Within TASK, neutral antisite Mo on the Cl sublattice (MoCl) (site 3 of 3) in MoS2Cl3 (space group P21/c, no. 14) (24 atoms per supercell) (remark: doubtful) is found to have a net magnetic moment of the simulation cell (spin only) of 0.325 μB and a largest local spin magnetic moment μ_spin of 1.435 μB.

Within HSE06 hybrid DFT, the CoMo5Ta6(001) surface (space group Immm, no. 71) (slab thickness = 20.2 Å) is found to have a D(E) averaged from about 0.2 eV below to about 0.2 eV above EF of 0.492 states/eV per atom.

Within r2SCAN+D3(BJ), Sb substituting for Te in K2Li2SeTe (space group P4mm) (1 in 4) is found to have a net magnetic moment of the simulation cell (spin only) of 1 μB and a largest local spin magnetic moment μ_spin of 0.384 μB.

Within rSCAN, the Si2GeN4(010) surface (space group P21/m, no. 11) (slab thickness = 5.9 Å) is found to have an ionization potential of 6.44 eV.

Ga substituting for Ge in Ti3Ge (space group I4/mmm) (1 in 9) was studied in r2SCAN meta-GGA, where its lattice parameter a equals 3.872 Å, its unit cell dimension c equals 8.576 Å, its average of the 12 shortest interatomic distances from the doping site equals 2.844 Å and its relative variation of the volume per atom equals 0.110 %.

Cr23C6 (space group Fm-3m, no. 225) was studied in r2SCAN meta-GGA, where its E_f equals 0.10 eV/atom. Experiment gives it a formation enthalpy of -328.44 kJ/mol (298 K).

Within EV93, a Zn atom occupying a Pd lattice site (ZnPd) in Ga2Au3Pd3 (space group P-62m, no. 189) (site fraction 1/9) is found to have a D(E) averaged from about 0.4 eV below to about 0.4 eV above EF of 0.371 states/eV per atom.

φ-In2Ag was studied in SevenNet-0 (machine-learned potential), where its atomic volume equals 23.6 Å^3/atom. When it is measured, the volume is 22.17 Å³/atom (diffraction).

Within GAM, Pt3NbTi2 (space group Imma, no. 74) (remark: doubtful: it includes the strain energy of another functional's geometry) is found to have an E_f of -0.61 eV/atom.

Within DFT (PBEsol), the ZrLa2CaO6(11-20) surface (space group R-3, no. 148) (slab thickness = 11.9 Å) is found to have a computed electronic band gap of 3.50 eV.

The (010) surface of HfGeN2O (space group Cc) (6.2 Å film) was studied in HSE03 (remark: doubtful: the cells may differ in a second way, such as a distortion that only some of them made, so their differences needn't come from the stated change), where its conduction band minimum below the vacuum level equals 3.25 eV.

Within r2SCAN meta-GGA, a neutral Al-on-Ir antisite in Ir2RhAl3 (space group P4/mmm) (24-atom cell) is found to have an avg. 1NN radial relaxation around the defect (+ outward, − inward) of 0.044 Å and a largest host-atom relaxation distance of 0.059 Å.

A neutral vacancy on the As sublattice (VAs) (next to 6 Ir and 3 Zr) in IrZrAs (space group P31m, no. 157) (27 atoms per supercell) was studied in HSE06 hybrid DFT, where its D(E) averaged from about 0.4 eV below to about 0.4 eV above EF equals 0.289 states/eV per atom.

Within HSE06 hybrid DFT, PtCoRuTa (space group Pmmm, no. 47) is found to have a D(E) averaged from about 0.4 eV below to about 0.4 eV above EF of 0.293 states/eV per atom.

Within DFT (PBEsol), Mn6SiGe3 (space group R3m) is found to have an E_f of -0.18 eV/atom.

A Sn atom occupying a Pb lattice site (SnPb) (site 1 of 4) in Pb7Se2Te5 (space group P-1, no. 2) (site fraction 1/14) was studied in r2SCAN+SOC (remark: doubtful: it includes the strain energy of another functional's geometry), where its ΔE_sub equals 0.33 eV.